Ba2WTeO8 (I-4) was studied in PBEsol, where its volume equals 16.6 Å³/atom.

Within rev-vdW-DF2, PbSc2Te4 (R-3m) (remark: doubtful: it includes the strain energy of another functional's geometry) is found to have a formation energy of -0.93 eV/atom.

Within r2SCAN, 2H-SiC (P63mc) (+0.75% biaxial strain in the (0001) plane) is found to have a lowest optical phonon at the zone centre (negative if imaginary) of 270.9 cm⁻¹.

ordered Sr0.5Ba0.5RuO3 (Fm-3m) (P = 2 GPa) was studied in PBEsol, where its magnetic moment equals 0.30 μB/atom.

HfZr3O8 (P-42m) was studied in HSE06@PBE, where its computed band gap equals 6.17 eV.

Within PBE, MoCoGe (P-62m) is found to have a density of states within about 0.2 eV of the Fermi level of 0.868 states/eV per atom, a spin polarisation near the Fermi level of -18.70 % and a largest spin moment on one atom of 0.898 μB.

Within PW91, KYS2 (R-3m) (lattice fixed to that of KBiS2) is found to have a computed smallest direct gap of 3.061 eV.

IrAl7 (C2/m) (P = 3 GPa) was studied in PBEsol, where its volume equals 14.8 Å³/atom.

ordered Mg0.5Zn0.5SnO3 (R3) was studied in rigid-ion Morse (force field), where its lowest optical phonon at the zone centre (negative if imaginary) equals 142.6 cm⁻¹.

CuPt-ordered GaAs0.5Sb0.5 (-2% axial strain in the [1-100] direction) was studied in LDA, where its density of states within about 0.2 eV of the Fermi level equals 0.021 states/eV per atom, its energy relative to the unstrained cell equals 3.038 meV/atom and its uniaxial stress, positive in tension equals -1.950 GPa.

ZrNbP (Pnma) ((001)-plane biaxial strain: -1.2%) was studied in PBEsol, where its density of states within about 0.4 eV of the Fermi level equals 0.428 states/eV per atom, its energy relative to the unstrained cell equals 6.249 meV/atom and its mean in-plane stress, positive in tension equals -4.936 GPa.

In3TlSb2Bi2 (Cm) was studied in PBEsol, where its density equals 6.824 g/cm³, its mean distance to the nearest neighbour equals 2.855 Å, its lattice constant a equals 15.58 Å, its lattice constant b equals 4.705 Å, its lattice constant c equals 8.158 Å and its β of the conventional cell equals 100.0 °.

Measurements on unstrained BaZrO3 (cubic perovskite, Pm-3m) find a static permittivity of 43. cubic BaZrO3 (Pm-3m) ((111)-plane biaxial strain: -2%) was studied in PBE, where its static dielectric constant equals 65.4.

Measurements on PbTiO3 (tetragonal perovskite, P4mm) find a Poisson's ratio of 0.2. Measurements on PbTiO3 (P4mm) find a Debye temperature of 337 K (polycrystal, calorimetric, specific heat). cubic PbTiO3 (Pm-3m) was studied in PBEsol, where its Poisson's ratio (Hill average) equals 0.278, its longitudinal speed of sound in a polycrystal equals 6.208 km/s, its transverse speed of sound in a polycrystal equals 3.440 km/s and its elastic Debye temperature equals 497.5 K.

Within PBEsol, MnO (P42/mmc) (remark: not the ground state) is found to have a lowest optical phonon at the zone centre (negative if imaginary) of 202.3 cm⁻¹.

BaZnPF (P4/nmm) was studied in PBE, where its bulk modulus equals 54 GPa.

Within PBE, HgCuSTe (R3m) is found to have a density of 6.838 g/cm³, a mean distance to the nearest neighbour of 2.457 Å, a lattice constant a of 4.061 Å, a lattice constant c of 43.23 Å and a mean distance from the Cu site to its 4 nearest neighbours of 2.470 Å.

Within PBEsol, ordered PdGe0.5Si0.5 (P21/m) ((010)-plane biaxial strain: +0.75%) is found to have a longest distance from Ge to its first shell of neighbours of 2.856 Å and a strain normal to the (010) plane of -1.276 %.

Within LDA, ordered Sc0.75In0.25N (P21/m) (remark: doubtful: it includes the strain energy of another functional's geometry) is found to have an energy relative to the P2/m order of -7.021 meV/atom.

Within PET-OMat-S+D3(BJ) (machine-learned potential), ordered Tl2CTe0.5Se0.25S0.25 (R3m) ((11-20)-plane biaxial strain: -1%) is found to have a volume of 24.8 Å³/atom.

SnCdS2 (R-3m) was studied in PBEsol, where its formation energy equals -0.48 eV/atom.

Within PBEsol, ordered Cd0.25Zn0.75S (P3m1) (-2.4% axial strain in the [1-100] direction) is found to have an electron effective mass of 0.16 m_e.

Within vdW-DF-cx, 2H-SnS2 (P-3m1) ((0001)-plane biaxial strain: +0.5%) is found to have a volume of 22.8 Å³/atom.

ordered Cd0.25Zn0.75S0.625Se0.375 (P3m1) was studied in PBEsol, where its formation energy equals -0.69 eV/atom.

AgAuSn (I4/mmm) (-3% axial strain in the [110] direction) was studied in PBEsol (remark: doubtful), where its energy relative to the unstrained cell equals 5.103 meV/atom.

VNb2TaO8 (Pm) (strained +6.75% in shear between [010] and [100]) was studied in PBEsol, where its magnetic moment equals 0.21 μB/atom.

Within PBEsol, MnPtNi2 (Cmmm) (remark: not the ground state) is found to have a magnetic moment of 1.26 μB/atom.

MgCdZnS3 (P3m1) was studied in PET-MAD-S 1.6 (machine-learned potential) (remark: without LO-TO splitting), where its highest zone-center phonon equals 343 cm-1.

Within PET-OMat-S (machine-learned potential), Cu5NiSn2 (Amm2) (at 2.5 GPa) is found to have a volume of 13.8 Å³/atom.

Within PBEsol, 2H-GaSb ((10-10)-plane biaxial strain: -2%) is found to have an energy relative to the unstrained cell of 8.214 meV/atom and a mean in-plane stress, positive in tension of -2.309 GPa.

NaH2AlCO5 (Imma) (+2% axial strain in the [001] direction) was studied in PBEsol, where its longest distance from Na to its first shell of neighbours equals 2.446 Å and its mean transverse strain equals -0.752 %.

Within PBE, ordered Zr0.5Ti0.5V2Si6 (P2) (remark: doubtful: it includes the strain energy of another functional's geometry) is found to have a formation energy of -0.47 eV/atom.